Simulation summary

Calculations on LuPdIn (space group P6̄2m, No. 189) (-1% biaxial strain in the (0001) plane) with GGA-PBEsol (remark: doubtful) yield an energy relative to the unstrained structure of 1.955 meV per atom.

With GGA-PBEsol, we obtain for ordered Cd₀.₁₂₅Zn₀.₈₇₅S₀.₇₅Te₀.₂₅ (space group P3m1, No. 156) (+0.5% biaxial strain in the (11-20) plane) (remark: doubtful: the gap is so narrow that the bands may be crossed or inverted) a calculated smallest valence-to-conduction band gap at the same k-point of 0.042 eV.

With LDA, we obtain for a sheet of GeSnSe4 (+1.6% biaxial strain in its plane) (remark: doubtful) a CBM effective mass of 0.37 m₀.

With r²SCAN+rVV10, we obtain for Cd₂AsBr (space group P3m1, No. 156) a wavenumber of the lowest-lying optical phonon at the Brillouin zone centre (negative if imaginary) of 27.17 1/cm.

Calculations on HfZrTiSiO₈ (space group P2, No. 3) (+1% biaxial strain in the (100) plane) with r²SCAN yield an average volume per atom of 12 Å^3/atom.

With GGA-PBE, we obtain for MgLu₂O₄ (space group I4/mmm, No. 139) (on the lattice of MgSc2O4) a mh* (harmonic average over directions) of 1.209 m₀.

Measurements on unstrained Bi2Pd (I4/mmm) find a volume of 24.46 Å³/atom (diffraction). Calculations on Bi₂Pd (space group I4/mmm, No. 139) (-3.6% uniaxial strain along [110]) with optB88-vdW yield an average volume per atom of 25 Å^3/atom.

With GGA-PBEsol, we obtain for SnGeSi₁₀ (space group Cm, No. 8) (remark: doubtful: the gap is so narrow that the bands may be inverted) a mh* (harmonic average over directions) of 0.193 m₀.

With r²SCAN, we obtain for HfTaC₂ (space group P4/mmm, No. 123) (at 15 GPa) a mean density of states in a window of roughly ±0.2 eV centred on EF of 0.242 states/eV per atom.

With mBJ, we obtain for MgZn₂Se₃ (space group P3m1, No. 156) a mh* (harmonic average over directions) of 0.588 m₀.

In experiments on SiC (3-layer polytype, F-43m), the highest zone-centre phonon is 795 cm⁻¹ (Raman). With SevenNet-0 (machine-learned potential), we obtain for silicon carbide (space group P3m1, No. 156) (remark: without LO-TO splitting) a highest phonon wavenumber at q = 0 (without LO–TO splitting) of 1018 1/cm.

Calculations on LaIr₃Ge₂ (space group P6/mmm, No. 191) (+3% uniaxial strain along [1-100], other dimensions held) with GGA-PBEsol (remark: without LO-TO splitting) yield a highest phonon wavenumber at q = 0 (without LO–TO splitting) of 260 1/cm.